formula, space group, system, measured, functional, remark, result
V5Si, Cmmm, -2% biaxial strain in the (001) plane, -, r²SCAN, -, longest Si bond length in the first coordination shell 3.219 angstrom; ε⊥ (normal to the (001) plane) 3.009 %
tetragonal Ba₄Zr₃O₁₀, I4/mmm, at 8 GPa, -, HSE06, -, calculated minimum vertical band gap 4.942 eV
triclinic C₁₇H₁₀N₅O₈Se₄, P1̄, -, -, PBEsol+D3(BJ), -, harmonic mean of the directional hole effective masses 2.359 m_e
orthorhombic Fe₅Co₆Ga, Cmmm, -, -, SOGGA, -, "near-Fermi-level density of states (DOS, window half-width ≈ 0.4 eV) 0.769 states/eV per atom; spin polarisation of the electronic states near the Fermi level -58.15 %; max. atomic spin moment ms 2.742 μ_B"
orthorhombic Nb₅Ru, Cmmm, applied [001]–[100] shear of +3%, -, r²SCAN, -, mean distance to the closest neighbouring atom 2.768 angstrom; smallest first-neighbour distance of niobium 2.759 angstrom; longest Nb bond length in the first coordination shell 3.340 angstrom
ScNi5In2, I4/mmm, on the lattice of ScPd5In2, -, r²SCAN, -, "near-Fermi-level density of states (DOS, window half-width ≈ 0.2 eV) 0.689 states/eV per atom"
trigonal InBi₄Se₇, P3̄m1, -2% biaxial strain parallel to (0001), -, r2SCAN+rVV10, "doubtful: the average over energy may be far from the value at the Fermi level itself, and can even change the other way", "near-Fermi-level density of states (DOS, window half-width ≈ 0.4 eV) 0.225 states/eV per atom"
RhSn2, Cmce, +1% uniaxial strain along [100], -, r²SCAN, -, ΔE vs. the undeformed cell 0.866 meV per atom; σ_uniaxial (tensile > 0) 1.437 GPa
monoclinic Cr₃PtAu₄, P2/m, +2.4% [100] uniaxial strain, -, r²SCAN, -, V/N 16.4 Å³/atom
trigonal Sn₅S₇, P3̄m1, "+1.6% (0001) biaxial strain, out-of-plane dimension fixed", -, r2SCAN+rVV10, -, mean distance to the closest neighbouring atom 2.676 angstrom; smallest first-neighbour distance of tin 2.624 angstrom; longest Sn bond length in the first coordination shell 2.971 angstrom
triclinic C₆H₁₄F₂N₂O₁₀Sn₂, P1̄, at 3 GPa, -, sX-LDA, -, calculated band gap Eg 3.36 eV
monoclinic CuAgGa₂Se₄, C2, -, -, HSE06, -, calculated band gap Eg 1.32 eV
Sc5Ni, C2/m, at 4 GPa, -, MS-B86bl, -, "near-Fermi-level density of states (DOS, window half-width ≈ 0.2 eV) 1.225 states/eV per atom"
BaSrZrTiO6, F-43m, +4.5% uniaxial strain along [001], -, HSE06, -, calculated minimum vertical band gap 3.718 eV
tetragonal PdNiInBi, P4mm, -, -, rMS-RPBEl, doubtful: it includes the strain energy of another functional's geometry, ΔHf -0.05 eV atom⁻¹
cyclohexasulfur (sulphur), -, at 0.5 GPa, -, LDA, -, harmonic mean of the directional hole effective masses 1.221 m_e
Ta2NbC3, Cmcm, -, -, PET-OMat-S (machine-learned potential), -, V/N 11.3 Å³/atom
C26H16O2, P21/c, +2% biaxial strain in the (010) plane, -, B1WC, -, calculated minimum vertical band gap 2.707 eV
hexagonal CaAgSb, P6̄m2, -, -, WC, -, "near-Fermi-level density of states (DOS, window half-width ≈ 0.2 eV) 0.195 states/eV per atom"
alpha-tetrathiafulvalene (C6H4S4), P21/c, at 1 GPa, -, CAM-B3LYP, -, calculated band gap Eg 5.02 eV
orthorhombic NaAgO₂, Pmmm, -, -, PBEsol, doubtful: the gap is so narrow that the bands may be inverted, harmonic mean of the directional hole effective masses 1.854 m_e
ReRu3, P63/mmc, -, -, optB88-vdW, doubtful, "near-Fermi-level density of states (DOS, window half-width ≈ 0.2 eV) 0.690 states/eV per atom"
scheelite-type lutetium orthovanadate, I4₁/a, -3.6% biaxial strain parallel to (110), "unstrained LuVO4 (I41/amd): volume = 12.80 Å³/atom (298 K, diffraction)", r²SCAN, -, V/N 11.0 Å³/atom
ScGaBr6, Fm-3m, -, -, PBEsol+SOC, -, calculated band gap Eg 0.36 eV